{"formula": "AuZn5", "sg": "P2_1/m, monoclinic", "case": "-2.25% biaxial (010) strain at constant perpendicular cell length", "xc": "DFT-r2SCAN", "DOS near EF (about ±0.4 eV) [states/eV per atom]": 0.238, "E_strain [meV/atom]": 11.14, "average in-plane normal stress (+ tensile, − compressive) [GPa]": -5.193}
{"formula": "Ti2RuSi2", "sg": "P4/mbm", "case": "-2.4% uniaxial strain along [100]", "xc": "DFT-HSE06", "DOS near EF (about ±0.2 eV) [states/eV per atom]": 0.303}
{"formula": "IrAg2CuAl4", "sg": "P3m1", "xc": "DFT-PBEsol", "enthalpy of formation [eV atom⁻¹]": -0.3}
{"formula": "NbFe2Co8", "sg": "C2/m, monoclinic", "xc": "BEEF-vdW", "DOS near EF (about ±0.4 eV) [states/eV per atom]": 1.071, "spin polarization P close to the Fermi level [%]": -42.54, "largest single-site spin moment (m_max) [μB]": 2.471}
{"formula": "Ge3Se2S", "sg": "Amm2", "xc": "r2SCAN-L", "DOS near EF (about ±0.2 eV) [states/eV per atom]": 0.069}
{"formula": "PbGe3Te4", "sg": "R3m", "xc": "DFT (LDA)", "absorption edge at α = 10 μm⁻¹ [eV]": 1.035, "reflectance at 589 nm [%]": 62.18, "index of refraction at 589 nm": 5.204, "k (589 nm)": 4.068, "index of refraction at 193 nm": 0.794, "k (193 nm)": 1.607}
{"formula": "C6H4N2O4", "sg": "P2_1/c, monoclinic", "xc": "r2SCAN+D3(BJ)", "absorption edge at α = 10 μm⁻¹ [eV]": 2.834, "reflectance at 589 nm [%]": 13.10, "index of refraction at 589 nm": 2.134, "k (589 nm)": 0.000, "index of refraction at 193 nm": 1.621, "k (193 nm)": 0.928}
{"formula": "dolomite-type MgCdC2O6", "sg": "R-3", "xc": "DFT-r2SCAN", "shear modulus (VRH average) [GPa]": 52.57, "Hill Young's modulus EH [GPa]": 136.7, "C11 [GPa]": 237.9, "C12 [GPa]": 90.61, "C13 [GPa]": 74.52}
{"formula": "PtNi4", "sg": "I4/m", "case": "+1.6% biaxial strain in the (001) plane", "xc": "DFT-PBEsol", "E_strain [meV/atom]": 4.524, "average in-plane normal stress (+ tensile, − compressive) [GPa]": 3.720}
{"formula": "TaNb4VC3", "sg": "Cm, monoclinic", "xc": "revTPSS", "DOS near EF (about ±0.2 eV) [states/eV per atom]": 0.412}
{"formula": "Y4CuZn", "sg": "P4/mmm, tetragonal", "xc": "DFT-r2SCAN", "DOS near EF (about ±0.2 eV) [states/eV per atom]": 1.146}
{"formula": "NaCdI3", "sg": "R-3, rhombohedral", "case": "+2% biaxial (0001) strain at constant perpendicular cell length", "xc": "PBEsol+D3(BJ)", "electron effective mass [mₑ]": 0.27}
{"formula": "Mo2Co5Ni", "sg": "Amm2, orthorhombic", "xc": "DFT-PBEsol", "magnetic moment per atom [μB/atom]": 0.1}
{"formula": "Cs2AgAuSe2", "sg": "P-6m2, hexagonal", "xc": "DFT-r2SCAN", "lowest Γ-point phonon frequency excluding acoustic modes (imaginary reported as negative) [cm⁻¹]": 33.21}
{"formula": "SrCaPb2S4", "sg": "Imma, orthorhombic", "xc": "MACE-MPA-0 (machine-learned potential)", "shear modulus (VRH average) [GPa]": 30.73, "Hill Young's modulus EH [GPa]": 76.75, "Poisson's ratio (Voigt–Reuss–Hill average)": 0.249, "aggregate compressional wave velocity VP [km/s]": 4.184, "shear sound speed (polycrystalline) [km/s]": 2.420, "elastic Debye temperature θD [K]": 268.2}
{"formula": "C5FeO5", "sg": "C2/c, monoclinic", "case": "biaxial ε∥ = -1%, (001) plane", "xc": "DFT (LDA)", "calculated E_gap [eV]": 3.6}
{"formula": "Ni5Si", "sg": "Cmmm, orthorhombic", "case": "alternating spin-up and spin-down (100) planes", "xc": "DFT-r2SCAN", "volume [Å3/atom]": 10}
{"formula": "Ge2HfSiO8", "sg": "Pmmm, orthorhombic", "xc": "TPSS", "hole effective mass mh* harmonically averaged over directions [mₑ]": 1.707}
{"formula": "Cr2BiTe6", "sg": "P-31m, trigonal", "case": "alternating spin-up and spin-down (0001) planes", "xc": "PBEsol+SOC", "magnetic moment per atom [μB/atom]": 0.0}
{"formula": "CaRu2BPb2", "sg": "P4/mmm, tetragonal", "xc": "HSEsol", "calculated E_gap [eV]": 0.0}
{"formula": "GeO2", "sg": "C2/m, monoclinic", "case": "ε_[001] = +1%, uniaxial", "xc": "DFT-r2SCAN", "remark": "doubtful", "hole effective mass mh* harmonically averaged over directions [mₑ]": 3.840}
{"formula": "C4H4Cl2", "sg": "P-1, triclinic", "case": "at 1.5 GPa", "xc": "HSE06+D3", "volume [Å3/atom]": 12}
{"formula": "MgIr2Ga2", "sg": "P4/mbm, tetragonal", "xc": "DFT-PBEsol", "remark": "without LO-TO splitting", "maximum zone-center phonon frequency (no LO-TO splitting) [cm⁻¹]": 287}
{"formula": "Pt2NiCo3", "sg": "C2/m, monoclinic", "xc": "PET-OMat-S (machine-learned potential)", "lowest Γ-point phonon frequency excluding acoustic modes (imaginary reported as negative) [cm⁻¹]": 97.80}
{"formula": "In3N2As", "sg": "I-4m2, tetragonal", "xc": "MACE-MPA-0 (machine-learned potential)", "lowest Γ-point phonon frequency excluding acoustic modes (imaginary reported as negative) [cm⁻¹]": 58.85}
{"formula": "Ru5Co3", "sg": "Im-3m, cubic", "xc": "AM05", "remark": "doubtful", "magnetic moment per atom [μB/atom]": 0.4}
{"formula": "CaAgSb", "sg": "Pnma", "case": "+1.5% biaxial strain in the (001) plane", "xc": "r2SCAN+D4+SOC", "volume [Å3/atom]": 25, "experiment": "unstrained CaAgSb (Pnma): volume 24.75 Å³/atom (diffraction)"}
{"formula": "C4H4S2", "sg": "P2_1, monoclinic", "xc": "HSE06+D3", "volume [Å3/atom]": 15}
{"formula": "HgBe7S5Se3", "sg": "P3m1, trigonal", "xc": "DFT-r2SCAN", "density [g/cm^3]": 4.102, "mean distance to the closest neighbouring atom [Å]": 2.162, "lattice parameter along the a axis [Å]": 3.591, "lattice constant c [Å]": 23.95, "Hg-site bond length averaged over the 4 nearest neighbours [Å]": 2.502}
{"formula": "Rb2SnBr2I2", "sg": "I4/mmm, tetragonal", "xc": "DFT-PBEsol", "enthalpy of formation [eV atom⁻¹]": -1.4}
{"formula": "XeC2O4F2", "sg": "C2/m, monoclinic", "case": "at 0.5 GPa", "xc": "HSE06+D3(BJ)", "lowest Γ-point phonon frequency excluding acoustic modes (imaginary reported as negative) [cm⁻¹]": 58.96}
{"formula": "MgZnO2", "sg": "P3m1, trigonal", "case": "ε_[11-20] = +3%, uniaxial", "xc": "DFT-r2SCAN", "electron effective mass [mₑ]": 0.28}